Task: estimate the HSE06@PBE result for ordered Mg<sub>0.5</sub>Hg<sub>0.5</sub>Se(11-20) (space group P3m1) (8.5 Å thick film).
Answer: CBM depth below vacuum 4.01 eV

Q: What does DFT-PBE give for ordered InAs<sub>0.75</sub>P<sub>0.25</sub> (space group Cm)?
A: The formation energy is -0.24 eV atom⁻¹.

Q: What does DFT-r2SCAN give for CsCl-type CdSr?
A: The average volume per atom is 33.0 Å3/atom.
Experimentally, CdSr (Pm-3m) has a volume of 32.07 Å³/atom (diffraction).

Q: What does MACE-MPA-0+D3(BJ) (machine-learned potential) give for Sb<sub>Sn</sub> in S<sub>2</sub>Se<sub>2</sub>SnZr (space group P3m1) (on 1 of 4 sublattice sites)?
A: The ΔE<sub>sub</sub> is 0.84 eV.

Q: What does DFT (LDA) give for an atomically thin sheet of 1T-PtSe<sub>2</sub> (space group P-3m1) (1-layer-thick film)?
A: The ionization potential (IP) is 5.98 eV.

Task: estimate the DFT-r2SCAN result for a sheet of TiS2 (space group P63/mmc) (3 layers).
Answer: CBM depth below vacuum 6.20 eV

Task: estimate the DFT-PBE result for InO<sub>3</sub>Sc (space group R3c).
Answer: lattice parameter a 5.454 Å, c lattice constant 14.60 Å, density 5.505 g/cm^3, average nearest-neighbor distance 2.090 Å and shortest interatomic distance 2.076 Å

Task: estimate the DFT-HSE06 result for a sheet of CdI2-type MgBr2 (space group P-3m1) (1 layer).
Answer: CBM depth below vacuum 2.12 eV

Q: What does DFT-PBE give for an atomically thin sheet of 2H-Te<sub>2</sub>W (N = 2 layers)?
A: The calculated direct band gap is 0.966 eV.

Task: estimate the DFT-PBE result for a neutral H interstitial in diamond-cubic Ge (space group Fd-3m) (32-atom cell) (remark: doubtful).
Answer: density of states N(E) averaged over approximately E<sub>F</sub> ± 0.4 eV 0.120 states/eV per atom

Task: estimate the DFT-PBE result for Nb (space group Im-3m).
Answer: density of states N(E) averaged over approximately E<sub>F</sub> ± 0.4 eV 1.377 states/eV per atom

Task: estimate the DFT (LDA) result for GeSi<sub>2</sub>(001) (space group C2/m) (H-passivated thin film, t = 22.5 Å).
Answer: ionization potential (IP) 4.16 eV

Q: What does DFT (LDA) give for Cu<sub>5</sub>Mg<sub>3</sub> (space group Amm2) (remark: doubtful: the k-mesh, or the interpolation on it, may be too coarse)?
A: The density of states N(E) averaged over approximately E<sub>F</sub> ± 0.2 eV is 0.295 states/eV per atom.

Q: What does DFT (LDA) give for the (110) surface of SrSnP (space group P4/nmm) (9.2 Å film) (remark: doubtful: it includes the strain energy of another functional's geometry)?
A: The surface energy is 0.49 J m-2.

Task: estimate the DFT-PBE result for the (11-20) surface of FeNi (space group P-6m2) (5.0 Å film).
Answer: average nearest-neighbor distance 2.427 Å, z<sub>max</sub> − z<sub>min</sub> of the slab's atomic positions 3.662 Å and shortest interatomic distance 2.419 Å

Q: What does PBEsol+D3 give for neutral Vac<sub>H</sub> (site 2 of 2) in H<sub>4</sub>Mg<sub>3</sub>O<sub>5</sub> (space group P-3m1) (48-atom supercell) (remark: doubtful: the moment doesn't fit the electron count, so bands are partly filled on this k-mesh)?
A: The calculated largest energy gap near the Fermi level is 3.840 eV and the calculated ε(lowest unoccupied) − ε(highest occupied) is 0.000 eV.